Computed values

Hf2TiFe6Sn3 in Immm, no. 71
functional: LDA
remark: doubtful: it includes the strain energy of another functional's geometry
energy of mixing from TiFe2Sn and HfFe2Sn in the Fm-3m structure: 6.815 meV/atom

BaSr2Al4O9 in R-3m, no. 166
functional: MACE-MPA-0+D3(BJ) (machine-learned potential)
volume: 11.3 Å³/atom

BaSrCu4 in P6/mmm
functional: r2SCAN
volume: 23.3 Å³/atom

ZnO in P3m1, no. 156, +1.2% biaxial strain parallel to (0001)
functional: PET-OMat-S (machine-learned potential)
remark: without LO-TO splitting
highest zone-center phonon: 512 cm-1
experiment: unstrained ZnO (P63mc): highest zone-centre phonon 551.7 cm⁻¹ (single crystal, 10 K, inelastic neutron scattering)